Computed values

| crystal | space group | functional | remark | mean atomic volume [A^3/atom] | measured |
|---|---|---|---|---|---|
| cubic F2Sr | #225 | WC | - | 16.0 | volume = 15.54 Å³/atom (diffraction) |
| trigonal ordered Hf0.25Zr0.75AlN2 | #164 | PBE | - | 10.6 | - |
| rhombohedral Co2O6SnTi | #146 | rigid-ion Morse (force field) | - | 11.0 | - |
| monoclinic ordered Cd0.4Hg0.6Se0.4Te0.6 | #8 | r²SCAN | - | 32.8 | - |
| cubic PtSnZr | #216 | PBE | - | 22.0 | - |
| CsNaF3 | Pm-3m | PBE | doubtful | 19.2 | - |
| MnNiAlSi | F-43m | MACE-MPA-0 (machine-learned potential) | - | 11.4 | - |
| monoclinic BiS2SbTe | #8 | PBE+D3(BJ) | - | 27.1 | - |